Simulation summary

MgZn3S4 (Pm), -2.4% uniaxial strain along [010]
functional: DFT (PBEsol)
strain energy: 3.193 meV atom⁻¹
axial stress under uniaxial loading (tensile positive): -2.052 GPa

PtSe2, two-dimensional crystal
functional: GLLB-SC
theoretical VBM–CBM gap: 1.97 eV

InGaP2 (P3m1)
functional: WC
theoretical VBM–CBM gap: 0.39 eV
expt.: Ga0.5In0.5P (alloy, F-43m): band gap = 1.9 eV (298 K, direct, random alloy (disordered Ga/In))

ordered HgS0.5Te0.5 (R3m), -0.75% [11-20] uniaxial strain
functional: DFT (LDA)
mean density of states in a window of roughly ±0.2 eV centred on EF: 0.074 states/eV per atom
strain energy: 0.231 meV atom⁻¹
axial stress under uniaxial loading (tensile positive): -0.291 GPa

VMoGe4 (P21/m), -3% uniaxial strain along [100]
functional: SevenNet-0 (machine-learned potential)
strain energy: 3.349 meV atom⁻¹
axial stress under uniaxial loading (tensile positive): -2.154 GPa

Nb3Ti2HfC5N (Cm), under +6.75% shear between [001] and [010]
functional: DFT (PBEsol)
mean density of states in a window of roughly ±0.4 eV centred on EF: 0.300 states/eV per atom
strain energy: 37.32 meV atom⁻¹
τ_shear: 16.60 GPa

Mo4S7Se (Pm), -1.5% biaxial strain in the (001) plane
functional: HSE06@PBE
theoretical VBM–CBM gap: 1.26 eV

HgCs2O2 (I4/mmm), ε_biax = +2% in the (001) plane
functional: DFT (PBE)
lattice strain perpendicular to the (001) planes: -1.195 %

GaInY2O6 (P-3m1)
functional: MACE-MPA-0 (machine-learned potential)
elastic stiffness c11: 191.2 GPa
elastic stiffness c12: 225.6 GPa
elastic stiffness c13: 72.32 GPa
elastic stiffness c33: 214.6 GPa
elastic stiffness c44: 42.71 GPa

SnHf3O8 (Pmm2)
functional: DFT (LDA)
remark: doubtful: it includes the strain energy of another functional's geometry
formation energy: -3.34 eV/atom

CuMgSe2 (R3m)
functional: DFT (PBEsol)
unit cell dimension a: 3.984 angstrom
c-axis lattice parameter: 19.92 angstrom
mass per unit volume: 4.471 g/cm^3
mean nearest-neighbour (NN) spacing: 2.419 angstrom
minimum first-shell coordination distance d_min of Cu: 2.386 angstrom
longest center-to-vertex distance in the Cu coordination polyhedron: 2.393 angstrom

L12 Cu3Pd (Pm-3m), ε_biax = -4.5% in the (001) plane
functional: PET-MAD-S 1.6 (machine-learned potential)
volume: 11.8 Å³/atom
expt.: unstrained Cu3Pd (Pm-3m): volume = 12.56 Å³/atom (diffraction)

VZrSr2O6 (P4/mmm), ε_biax = +1.5% in the (001) plane
functional: DFT (PBEsol)
DOS at the Fermi level: 0.266 states/eV per atom
spin polarisation near the Fermi level: 99.98 %
maximum local spin moment: 0.926 μ_B

NiPdGe (P4/nmm)
functional: DFT (PBEsol)
volume: 13.3 Å³/atom

cubic AlLaO3, ε_biax = +1.5% in the (111) plane
functional: DFT (PBE)
electron effective mass m*: 0.59 m0

seifertite (SiO2) (Pbcn)
functional: DFT (PBEsol)
static dielectric constant κ: 10.8
expt.: SiO2 (phase not stated): static permittivity = 4 (298 K)

MgCu (Pm-3m), under +2.25% shear between [001] and [110]
functional: EAM (force field)
remark: without LO-TO splitting
top zone-centre optical mode: 274 1/cm

CuLi2N (P3m1), +1.5% [11-20] uniaxial strain
functional: DFT (PBEsol)
mean density of states in a window of roughly ±0.2 eV centred on EF: 0.100 states/eV per atom
strain energy: 0.532 meV atom⁻¹
axial stress under uniaxial loading (tensile positive): 1.373 GPa

TlSbS2 (R-3m)
functional: DFT (r2SCAN)
mass per unit volume: 6.250 g/cm^3
mean nearest-neighbour (NN) spacing: 2.877 angstrom
unit cell dimension a: 4.019 angstrom
c-axis lattice parameter: 22.23 angstrom
mean bond length between the Sb site and its 6 nearest neighbours: 2.774 angstrom
expt.: TlSbS2 (weissbergite, P-1): density = 5.79 g/cm³

Rh2Co (Fm-3m)
functional: DFT (PBEsol)
remark: doubtful
mean density of states in a window of roughly ±0.2 eV centred on EF: 1.730 states/eV per atom

AlIn3N2As2 (Pm), -1.5% uniaxial strain along [100]
functional: SCAN
mean density of states in a window of roughly ±0.2 eV centred on EF: 0.105 states/eV per atom

rock-salt PbTe (Fm-3m)
functional: B3LYP
theoretical VBM–CBM gap: 1.75 eV
expt.: band gap = 0.32 eV (298 K)

Zr3N4 (Fd-3m)
functional: DFT (PBEsol)
theoretical VBM–CBM gap: 0.50 eV
expt.: Zr3N4 (phase not stated): band gap = 2.2 eV (approximate value)

SrKH3 (Pm-3m)
functional: GW (G0W0 from PBE)
theoretical VBM–CBM gap: 3.15 eV